First-principles data

GeSi$_{7}$C$_{8}$ in #156 was studied in r²SCAN+rVV10, where its V/N equals 10 Å³ per atom.
CdI2-type platinum(IV) selenide was studied in vdW-DF-C09, where its V/N equals 21 Å³ per atom. As measured, PtSe2 (P-3m1) has a volume of 20.18 Å³/atom (diffraction).
ZrTiO4 in C2/m (+0.8% uniaxial strain along [010]) was studied in MACE-MPA-0+D3(BJ) (machine-learned potential), where its V/N equals 14 Å³ per atom.
Within MACE-MPA-0 (machine-learned potential), MgZnW$_{2}$O$_{8}$ in #3 (-1% biaxial strain in the (001) plane) is found to have a V/N of 11 Å³ per atom.
Within AM05, Zr$_{3}$Ag in #221 (-1% biaxial strain in the (001) plane) is found to have a V/N of 20 Å³ per atom. Experimentally, unstrained Zr3Ag (P4/mmm) has a volume of 20.78 Å³/atom (diffraction).
W$_{8}$CoNiSi$_{2}$ in #89 (-3% biaxial strain in the (001) plane) was studied in PBEsol, where its V/N equals 14 Å³ per atom.
Within PBE, TiNb$_{2}$N$_{3}$ in #164 is found to have a V/N of 10 Å³ per atom.
Within PET-OMat-S+D3(BJ) (machine-learned potential), HfNiSi in #216 (at 8 GPa) is found to have a V/N of 15 Å³ per atom.
Within rev-vdW-DF2, PbGe$_{5}$C$_{2}$ in #156 is found to have a V/N of 19 Å³ per atom.
Within PBE, B20 RuGe (at 1.5 GPa) is found to have a V/N of 14 Å³ per atom.
Within PET-OMat-S (machine-learned potential), AgAuO in #123 (at 2.5 GPa) is found to have a V/N of 16 Å³ per atom.
Within rigid-ion Morse (force field), cubic strontium titanium trioxide (+1.5% uniaxial strain along [111]) is found to have a V/N of 12 Å³ per atom. Experiment gives unstrained SrTiO3 (Pm-3m) a volume of 11.85 Å³/atom (diffraction).